Computed values

## ZnAu (space group R-3m), 2 + 2 superlattice
r²SCAN+SOC results
volume per atom: 16.0 Å³ per atom
expt.: ZnAu (Pm-3m): volume 15.58 Å³/atom (diffraction)

## Ta<sub>2</sub>NiAl<sub>3</sub> (space group R-3m)
r2SCAN results
volume per atom: 14.6 Å³ per atom

## Au2AgNiIn2 (space group C2), +1% biaxial strain in the (010) plane
r2SCAN results
volume per atom: 18.4 Å³ per atom

## Mg2TiCu (space group I4/mmm)
r2SCAN results
volume per atom: 17.5 Å³ per atom

## Zr2P (space group P4/nmm)
r2SCAN results
volume per atom: 18.6 Å³ per atom

## CdZnPb<sub>2</sub>As<sub>4</sub> (space group I-4)
PET-OMat-S (machine-learned potential) results
volume per atom: 29.4 Å³ per atom

## LiO (space group P42/mnm), at 5 GPa
HSE06 results
volume per atom: 8.9 Å³ per atom
expt.: LiO (P63/mmc) at ambient pressure: volume 8.47 Å³/atom (diffraction)

## Sc<sub>3</sub>AuO<sub>6</sub> (space group P-1)
MACE-MPA-0 (machine-learned potential) results
volume per atom: 11.9 Å³ per atom

## InAl<sub>4</sub>N<sub>2</sub>P<sub>3</sub> (space group R3m), +3% (10-10) biaxial strain
vdW-DF3-opt2 results
volume per atom: 18.0 Å³ per atom

## ZrSe2 (space group R-3m), at 1 GPa
r²SCAN+D3(BJ) results
volume per atom: 25.4 Å³ per atom

## BaO<sub>3</sub> (space group Aea2), under an applied pressure of 5 GPa
MACE-MPA-0 (machine-learned potential) results
remark: doubtful: it relaxed to a cell whose proportions differ from the given one's by over 8%
volume per atom: 16.3 Å³ per atom

## A15 Cr<sub>3</sub>Pt (space group Pm-3n)
LDA results
volume per atom: 12.0 Å³ per atom
expt.: volume 13.03 Å³/atom (diffraction)

## YCu<sub>2</sub>Sn (space group Fm-3m)
vdW-DF2 results
volume per atom: 19.9 Å³ per atom

## Sb (space group C2/m)
LDA results
volume per atom: 29.4 Å³ per atom
expt.: Sb (R-3m): volume 29.96 Å³/atom (4 K, diffraction)

## Pb<sub>2</sub>Ag<sub>2</sub>SeTeF<sub>2</sub> (space group P4mm)
PBE0 results
volume per atom: 21.6 Å³ per atom

## CrC<sub>4</sub> (space group P4/mnc)
HSE06 results
remark: doubtful
volume per atom: 9.7 Å³ per atom